Formula  Space group  System  Theory  Remark  Result  experiment
hexagonal TaMoS2Se2  P-6m2, hexagonal  Sb substituting for Mo (SbMo), biaxially strained by -3% in the ordered crystal's own (0001) plane, 1 out of 4  DFT (LDA)  doubtful: it includes the strain energy of another functional's geometry  substitutional energy 5.78 eV  -
hexagonal CoCu  P-6m2, hexagonal  (11-20) surface, film thickness 6.1 Å  DFT-PBEsol  -  net spin moment 0.86 μ_B/atom  -
monoclinic Pb4Hf3ZrS12  Pm, monoclinic  -  DFT (r2SCAN)  doubtful: it includes the strain energy of another functional's geometry  alloy formation enthalpy from the Pnma parent compounds PbZrS3 and PbHfS3 0.271 meV atom⁻¹  -
B1 indium nitride  -  (110) surface, film thickness 6.6 Å  PBE+D4  doubtful: it includes the strain energy of another functional's geometry  surface energy per unit area 1.79 J/m^2  -
coesite (SiO2)  C2/c  -  DFT-PBE  -  computed largest energy gap near the Fermi level 5.543 eV; computed E_LUMO − E_HOMO 5.543 eV  SiO2 (P3221): optical gap = 9.65 eV (low-loss EELS onset)
vanadium dioxide(B)  C2/m, monoclinic  (001) surface, film thickness 12.3 Å  DFT-PBE  -  DOS within ~0.2 eV of EF 0.450 states/eV per atom; DOS spin polarization near EF 98.89 %; maximum local spin moment 0.998 μB  -
trigonal ZrPtS2Se2  P3m1, trigonal  Cl substituting for S (ClS) (next to 3 Zr), 1 out of 8  r2SCAN+D3(BJ)  -  substitutional energy -0.12 eV  -
trigonal VMoN2  P-3m1, trigonal  neutral Mo on the vanadium site (Mo(V)), 36-atom supercell, referenced to the pure elements  DFT-PBEsol  -  defect formation enthalpy ΔHf 1.54 eV  -
SnSi2CGe2  P3m1  (11-20) surface, 7.6 Å film  MACE-MPA-0 (machine-learned potential)  -  surface energy per unit area 0.90 J/m^2  -
monoclinic ZnPS3  C2/m, monoclinic  nanosheet, 1L  PBE+D3(BJ)  -  electron affinity χ 3.79 eV  -
LaYTaNbO8  P2  -  MACE-MPA-0 (machine-learned potential)  -  G_Hill 58.40 GPa; modulus of elasticity (Hill average) 153.4 GPa; highest Γ-point phonon frequency of the simulation cell 756.5 cm^-1; alloy formation enthalpy from the P2 parent compounds LaYTa2O8 and LaYNb2O8 0.740 meV atom⁻¹; Poisson's ratio (Hill) 0.314; longitudinal sound velocity vl (polycrystalline) 5.754 km/s  -
hexagonal Ba2H3NO6  P-62m, hexagonal  -  AM05  -  computed largest energy gap near the Fermi level 2.879 eV; computed E_LUMO − E_HOMO 2.879 eV  -
damiaoite (PtIn2)  -  (110) surface, film thickness 11.3 Å  DFT-PBEsol  -  surface energy per unit area 1.01 J/m^2  -
AlGa5Se3S3  -  nanosheet  PET-OMat-S (machine-learned potential)  doubtful: the cell and its end members may not have kept one structure  E_mix (reference: Al2SeS and Ga2SeS sheets of the same type) 2.664 meV atom⁻¹  -
orthorhombic ordered InTe0.5S0.5  Pmn21, orthorhombic  (110) surface, film thickness 7.8 Å  DFT-PBE  -  electron affinity χ 4.61 eV  -
hexagonal SrCuSb  P63/mmc, hexagonal  Sn substituting for Sb (SnSb), 1 out of 8  SevenNet-l3i5 (machine-learned potential)  -  substitutional energy 0.87 eV  -